Simulation summary

DSH run on Ba3Lu4O9 (R32, rhombohedral), +1.8% shear strain between [11-20] and [1-100] finished: calculated Eg (direct) = 6.028 eV; vs experiment: unstrained Ba3Lu4O9 (R3): band gap 5.64 eV (powder, diffuse reflectance)